Simulation summary

PBEsol predicts that NiFe [R-3m] (+1.5% biaxial strain in the (0001) plane, other dimensions held) has a magnetic moment of 1.59 μB per atom. Measurements on unstrained NiFe (alloy, Fm-3m) find a saturation moment per atom of 1.64 μB (magnetic induction).
LDA gives Fe2PBr [P3m1, No. 156] (remark: not the ground state) a magnetic moment of 0.01 μB per atom.
PBE gives Fe3SnSi [R3m] (-1% biaxial strain in the (0001) plane) a magnetic moment of 1.07 μB per atom.
PBE gives Mn6Rh6NiGa2 [Fd-3m, No. 227] a magnetic moment of 1.62 μB per atom.